Calculated properties

1. NiCuAl2 [P4/mmm], +1% uniaxial strain along [001]: GGA-PBE volume per atom 12.7 A^3/atom
2. FeTaO4 [P2/c]: r²SCAN volume per atom 10.9 A^3/atom
3. stannite Cu2ZnSnSe4, +0.8% (001) biaxial strain: GGA-PBEsol volume per atom 22.8 A^3/atom [experiment: unstrained Cu2ZnSnSe4 (I-42m): volume = 22.93 Å³/atom (diffraction)]
4. B2 MnNi [Pm-3m], -1.2% biaxial strain in the (110) plane: PET-OMat-S (machine-learned potential) (remark: not the ground state) volume per atom 12.2 A^3/atom [experiment: unstrained MnNi (Pm-3m): volume = 13.23 Å³/atom (diffraction)]
5. trigonal PbMoSe4 [P3m1]: rev-vdW-DF2 volume per atom 23.5 A^3/atom
6. cubic K2SnCl6 [Fm-3m]: PET-OMat-S (machine-learned potential) volume per atom 30.0 A^3/atom [experiment: volume = 27.64 Å³/atom (diffraction)]
7. rock-salt ZrC [Fm-3m]: GGA-PBE volume per atom 13.1 A^3/atom [experiment: volume = 12.98 Å³/atom (298 K, diffraction)]
8. rhombohedral Zr2Fe2AsI [R3m]: GGA-PBE volume per atom 17.9 A^3/atom
9. L12 ScIn3: GGA-PBEsol volume per atom 22.1 A^3/atom [experiment: volume = 22.18 Å³/atom (diffraction)]
10. B1 CdS: r²SCAN volume per atom 20.4 A^3/atom [experiment: CdS (F-43m): volume = 24.81 Å³/atom (diffraction)]
11. trigonal Sc2YN3 [P-3m1]: SevenNet-l3i5 (machine-learned potential) volume per atom 12.6 A^3/atom
12. 1T-TiSe2, at 3 GPa: GFN1-xTB (tight binding) (remark: doubtful: it relaxed to a cell whose proportions differ from the given one's by over 8%) volume per atom 18.5 A^3/atom [experiment: TiSe2 (P-3m1) at ambient pressure: volume = 21.80 Å³/atom (diffraction)]
13. cubic CsK [Pm-3m], -1% (001) biaxial strain: WC volume per atom 91.5 A^3/atom
14. tetragonal Cs3ZnBr5 [I4/mcm], -3% (001) biaxial strain: r²SCAN volume per atom 38.4 A^3/atom
15. antifluorite Mg2Sn [Fm-3m]: PET-OMat-S (machine-learned potential) volume per atom 26.3 A^3/atom [experiment: volume = 25.80 Å³/atom (diffraction)]
16. zinc blende ScN: GGA-PBE volume per atom 14.6 A^3/atom [experiment: ScN (Fm-3m): volume = 10.94 Å³/atom (diffraction)]
17. trigonal Si2GeSn [P3m1], +2% (0001) biaxial strain: GFN1-xTB (tight binding) volume per atom 25.8 A^3/atom
18. hexagonal GaSb [P-6m2]: DFT-LDA volume per atom 22.2 A^3/atom
19. tetragonal Ti3W2Al11 [P4mm], -2.4% [110] uniaxial strain: EAM (force field) volume per atom 16.9 A^3/atom
20. orthorhombic WS3 [Cmce]: GGA-PBE volume per atom 28.7 A^3/atom
21. monoclinic Si2GeO6 [C2]: rigid-ion Morse (force field) volume per atom 13.7 A^3/atom
22. Ga2O3 [R3m]: MACE-MPA-0 (machine-learned potential) volume per atom 10.6 A^3/atom [experiment: Ga2O3 (C2/m): volume = 10.44 Å³/atom (273 K, diffraction)]
23. orthorhombic MgCuPBr [Pmm2]: GGA-PBE volume per atom 24.2 A^3/atom
24. WMo3Te8 [Imm2]: rev-vdW-DF2 volume per atom 25.4 A^3/atom